According to DFT (r2SCAN), Ca2CuF8 [C2/m] (+1% biaxial strain in the (010) plane) has a magnetic moment of 0.1 μB per atom. At the rSCAN level, trigonal FeAcO$_6$I [P312] shows a magnetic moment of 0.4 μB per atom. According to DFT (r2SCAN), MnTe2 [R-3m] has a magnetic moment of 1.0 μB per atom. At the r²SCAN-L level, orthorhombic AuPd$_6$Fe$_2$ [Fmmm] (antiferromagnetic order between adjacent (100) planes) shows a magnetic moment of 0.0 μB per atom. At the DFT (r2SCAN) level, cubic PdCr$_3$ [Pm-3n] (cell parameters taken from V$_3$Pd) shows a magnetic moment of 1.0 μB per atom. At the DFT-PBEsol level, tetragonal Bi$_2$Cr$_2$Ra [I4/mmm] (ε$_{biax}$ = +1% in the (110) plane) shows a magnetic moment of 0.0 μB per atom. At the rev-vdW-DF2+SOC level, tetragonal Ni$_3$Pt$_2$ [I4/mmm] shows a magnetic moment of 0.4 μB per atom. In experiments on unstrained Fe (phase not stated), the saturation moment per atom is 2.22 μB (bulk crystalline). At the WC level, Fe [Fm-3m] (+1.5% uniaxial strain along [111]) (remark: doubtful: differences from other cells or methods may come from unequal k-meshes, smearings or other settings) shows a magnetic moment of 0.4 μB per atom. According to DFT (r2SCAN), tetragonal AgGdLa$_2$ [I4/mmm] has a magnetic moment of 2.1 μB per atom. At the AM05+SOC level, trigonal MnNaCs$_2$H$_6$ [P-3m1] (ε$_{biax}$ = +3% in the (0001) plane) shows a magnetic moment of 0.2 μB per atom. According to WC, AlB2-type USi$_2$ (under biaxial strain of +3% in the (10-10) plane, other dimensions fixed) has a magnetic moment of 0.6 μB per atom. As measured, unstrained NiPtCoFe (alloy, Fm-3m) has a saturation moment per atom of 1.452 μB (50 K, isothermal magnetization). According to DFT-PBEsol, monoclinic NiPtCoFe [P2/m] (ε$_{biax}$ = +1% in the (100) plane) has a magnetic moment of 1.4 μB per atom.